NaPF6·H2O (Pnna): calculated and measured properties

Volume. Calculations give 11.25 Å³/atom with DFT (r2SCAN). Measurements give 11.48 Å³/atom (100 K, diffraction).